First-principles data

P$_2$SSe$_2$ (space group C2/m) / HSE06+D3(BJ) / calculated band gap 0.63 eV
Ti-Rh compound TiRh$_3$ (space group Pm-3m), +3% [111] uniaxial strain / HSE03 / calculated band gap 0.00 eV [experiment: unstrained TiRh3 (Pm-3m): band gap = 0 eV (a metal, no gap)]
magnesium rhodium silicide MgRh$_2$Si (space group P4/mmm) / HSE12s / calculated band gap 0.00 eV
Sc-W compound ScW$_5$ (space group P2/m) / DFT-PBEsol / calculated band gap 0.00 eV
cadmium cobalt germanide CdCo$_3$Ge$_2$ (space group P6/mmm) / hybrid DFT (HSE06) / calculated band gap 0.00 eV
Ta-W compound Ta$_4$W (space group R-3m), -4.5% [11-20] uniaxial strain / rev-vdW-DF2 / calculated band gap 0.00 eV
barium titanium tantalum oxide Ba$_2$TiTaO$_6$ (space group Fm-3m) / BLYP / calculated band gap 0.00 eV
Ga2AlN3 (space group P3m1) / MS-PBEl / calculated band gap 2.39 eV [experiment: Ga2AlN3 (alloy, P63mc): band gap = 4.09 eV (film, photoluminescence peak)]
LaTaN$_2$O (space group Ima2) / hybrid DFT (HSE06) / calculated band gap 1.89 eV [experiment: LaTaN2O (perovskite): optical gap = 2.0 eV (powder, from absorption onset wavelength, diffuse reflectance)]
BaSrCaWO$_6$ (space group F-43m) / MVS / calculated band gap 3.55 eV
magnesium mercury telluride MgHg$_3$Te$_4$ (space group R3m) / MS-PBEl / calculated band gap 0.00 eV
tetragonal CaMoSe4 (space group I41/a, tetragonal) / evGW@r2SCAN / calculated band gap 1.24 eV
aluminum selenide Al$_2$Se$_5$ (space group I4/m) / PBEsol+D3(BJ)-ATM (remark: doubtful: the k-points may have missed a band edge, or a crossing of bands) / calculated band gap 1.68 eV
AgLi$_4$NBr$_2$ (space group R-3m) / hybrid DFT (HSE06) / calculated band gap 1.55 eV
Zn$_3$SSe$_2$ (space group P31m) / DFT-PBEsol / calculated band gap 1.45 eV
TaPO$_5$ (space group P4/nmm), at 5 GPa / HSE12s / calculated band gap 5.62 eV